Calculated properties

| compound | symmetry | system | experiment | functional | result |
|---|---|---|---|---|---|
| Fe2Co2Ni | I4mm | - | - | DFT-PBEsol | density of states within about 0.2 eV of the Fermi level 1.254 states/eV per atom; spin polarisation near the Fermi level -74.08 %; largest spin moment on one atom 2.552 μB |
| FeCoPtNi | Pmmm, #47 | - | Fe0.25Co0.25Ni0.25Pt0.25 (alloy, Fm-3m): saturation moment per atom 1.456 μB (50 K, isothermal magnetization curve) | RPBE | net magnetic moment 1.46 μB/atom |
| hexagonal MnSb | - | +2% biaxial strain parallel to (0001), zero out-of-plane strain | unstrained MnSb (NiAs type, P63/mmc): saturation moment per atom 1.76 μB | DFT-PBE | net magnetic moment 1.66 μB/atom |
| ZrSnSe4 | - | 2D slab | - | DFT (LDA) | mean distance to the nearest neighbour 2.668 Å; height between the outermost atoms 3.184 Å; lattice constant a 3.684 Å; lattice constant b 6.645 Å; mean distance from the Se site to its 3 nearest neighbours 2.688 Å |